Computed values

Task: estimate the r²SCAN result for Hf2WAg (P4/mmm).
Answer: volumetric mass density 14.11 g/cm3, average nearest-neighbor distance ⟨d$_{NN}$⟩ 2.878 Å, lattice constant a 3.349 Å, c-axis lattice parameter 6.806 Å and average nearest-neighbor distance at the 8-coordinate W site 2.839 Å

Task: estimate the PBEsol result for tetragonal Ca$_2$Ag$_3$La (P4/mmm, tetragonal) (remark: without LO-TO splitting).
Answer: ω$_{max}$(Γ) 170 cm^-1

Q: What does r²SCAN give for cubic Ta$_3$Pt (Pm$\bar{3}$n, cubic)?
A: The density of electronic states g(E) within roughly 0.4 eV on either side of the Fermi level is 0.949 states/eV per atom, the Hill-averaged shear modulus G$_H$ is 109.9 GPa, the polycrystalline Young's modulus (Hill) is 286.0 GPa, the second-order elastic constant C$_{11}$ is 464.2 GPa, the second-order elastic constant C$_{12}$ is 127.7 GPa and the second-order elastic constant C$_{44}$ is 82.08 GPa.

Task: estimate the HSE06 result for rhombohedral Cd$_2$Zn$_5$S$_5$Te$_2$ (R3m, rhombohedral).
Answer: E$_f$ -0.76 eV atom⁻¹

Task: estimate the HSE06 result for Mg2NiAu (Fm-3m) (remark: without LO-TO splitting).
Answer: ω$_{max}$(Γ) 289 cm^-1

Task: estimate the PBEsol result for tetragonal CrAg$_8$ (I4/mmm, tetragonal).
Answer: lowest zone-center optical phonon frequency (negative if imaginary) 94.86 cm^-1

Q: What does HSE06 give for fluorite-type FeSi$_2$ (+0.5% biaxial strain in the (111) plane)?
A: The atomic volume is 12.5 Å3/atom.
Measurements on unstrained FeSi2 (P4/mmm) find a volume of 12.88 Å³/atom (diffraction).

Q: What does r²SCAN give for hexagonal TiPdSi (P$\bar{6}$m2, hexagonal) (on the lattice of ScPdSi)?
A: The average nearest-neighbor distance ⟨d$_{NN}$⟩ is 2.595 Å and the average nearest-neighbor distance at the 14-coordinate Ti site is 2.964 Å.

Task: estimate the HSE12s result for tetragonal MoPt$_2$Ni (P4/mmm, tetragonal) (remark: doubtful: differences from other cells or methods may come from unequal k-meshes, smearings or other settings).
Answer: lowest zone-center optical phonon frequency (negative if imaginary) 95.69 cm^-1

Task: estimate the MS-B86bl result for orthorhombic Sc$_2$ZrIn (Pmmm, orthorhombic).
Answer: E$_f$ -0.24 eV atom⁻¹

Q: What does LDA give for tetragonal CaYS$_2$ (P4/mmm, tetragonal)?
A: The density of electronic states g(E) within roughly 0.2 eV on either side of the Fermi level is 0.279 states/eV per atom and the average electron speed at the Fermi level is 8.083 10⁵ m/s.

Q: What does HSE06 give for tetragonal YScInAl (P4mm, tetragonal)?
A: The atomic volume is 22.8 Å3/atom.

Q: What does PET-OMAD-S (machine-learned potential) give for cubic Ba$_2$ZnWO$_6$ (Fm$\bar{3}$m, cubic) (+3.6% biaxial strain in the (110) plane)?
A: The E$_{strain}$ is 24.51 meV atom⁻¹ and the mean in-plane normal stress in the tension-positive convention is 7.780 GPa.

Task: estimate the MACE-MPA-0 (machine-learned potential) result for monoclinic ScLu$_2$AlO$_6$ (C2/m, monoclinic).
Answer: lowest zone-center optical phonon frequency (negative if imaginary) -78.20 cm^-1

Task: estimate the PBEsol result for monoclinic Ba$_5$SrS$_2$Se$_4$ (C2/m, monoclinic).
Answer: E$_f$ -2.09 eV atom⁻¹

Task: estimate the PET-OMat-S (machine-learned potential) result for trigonal Li$_2$SrSe$_2$ (P$\bar{3}$m1, trigonal).
Answer: Hill-averaged shear modulus G$_H$ 25.94 GPa, polycrystalline Young's modulus (Hill) 63.00 GPa, second-order elastic constant C$_{11}$ 69.27 GPa, second-order elastic constant C$_{12}$ 20.18 GPa, second-order elastic constant C$_{13}$ 19.04 GPa and second-order elastic constant C$_{33}$ 75.76 GPa

Q: What does PET-OMat-S (machine-learned potential) give for LiHgSBr (P3m1)?
A: The atomic volume is 26.9 Å3/atom.

Q: What does r²SCAN give for orthorhombic Sn$_3$Si$_2$ (Imm2, orthorhombic) (+1% uniaxial strain along [010])?
A: The lattice constant a is 4.299 Å, the b is 4.370 Å, the c-axis lattice parameter is 30.64 Å, the volumetric mass density is 4.756 g/cm3, the average nearest-neighbor distance ⟨d$_{NN}$⟩ is 2.608 Å and the shortest bond length from Si to its first coordination sphere is 2.477 Å.

Q: What does TM give for monoclinic SrBiBO$_4$ (C2/m, monoclinic)?
A: The calculated E$_g$ is 3.22 eV.

Q: What does r²SCAN give for hexagonal Ba$_2$Zn$_2$SiPb (P$\bar{6}$m2, hexagonal) (+1.5% shear strain between [1-100] and [11-20]) (remark: without LO-TO splitting)?
A: The ω$_{max}$(Γ) is 222 cm^-1.

Q: What does PBEsol give for Mg2Zn2Se3Te (R3m)?
A: The lowest zone-center optical phonon frequency (negative if imaginary) is 36.70 cm^-1.

Q: What does r²SCAN give for rhombohedral YZrN$_2$ (R$\bar{3}$m, rhombohedral)?
A: The E$_f$ is -1.99 eV atom⁻¹.

Q: What does HSE06 give for rhombohedral GaAl$_5$N$_5$Sb (R3, rhombohedral)?
A: The calculated E$_g$ is 1.81 eV.

Q: What does rVV10 give for Ga2Al2Te3O3 (Cm)?
A: The E$_f$ is -1.30 eV atom⁻¹.

Q: What does r²SCAN give for BaSrO4 (Cmmm) (-0.5% biaxial strain in the (100) plane)?
A: The lowest zone-center optical phonon frequency (negative if imaginary) is -99.04 cm^-1, the relative permittivity ε$_r$ (electronic contribution, averaged over directions) is 3.247 and the direction-averaged n(0) is 1.802.

Q: What does AM05 give for SrZn2GeSi (Fmm2)?
A: The density of electronic states g(E) within roughly 0.4 eV on either side of the Fermi level is 0.227 states/eV per atom.

Q: What does HSE06 give for cubic RhNiCuGa (F$\bar{4}$3m, cubic) (remark: without LO-TO splitting)?
A: The ω$_{max}$(Γ) is 239 cm^-1.

Task: estimate the PET-MAD-S 1.6 (machine-learned potential) result for trigonal Al$_4$NAs$_2$P (P3m1, trigonal).
Answer: E$_f$ -0.59 eV atom⁻¹

Task: estimate the TASK result for CaZn2P2 (P-3m1).
Answer: calculated E$_g$ 1.61 eV

Q: What does TM give for monoclinic K$_2$ThCu$_2$S$_4$ (C2/m, monoclinic) (+1.5% biaxial strain in the (100) plane, other dimensions held)?
A: The calculated E$_g$ is 1.20 eV.
Measurements on unstrained K2ThCu2S4 (C2/m) find an optical gap of 2.17 eV (at an unstated temperature, by optical spectroscopy).

Task: estimate the MACE-MPA-0 (machine-learned potential) result for rhombohedral Pd$_3$Se$_2$ (R32, rhombohedral).
Answer: Hill-averaged shear modulus G$_H$ 18.87 GPa, polycrystalline Young's modulus (Hill) 51.58 GPa, second-order elastic constant C$_{11}$ 93.10 GPa, second-order elastic constant C$_{12}$ 56.24 GPa, second-order elastic constant C$_{13}$ 42.02 GPa and second-order elastic constant C$_{33}$ 113.8 GPa

Task: estimate the PBEsol result for trigonal BaMgS$_2$O$_8$ (P$\bar{3}$m1, trigonal).
Answer: atomic volume 14.0 Å3/atom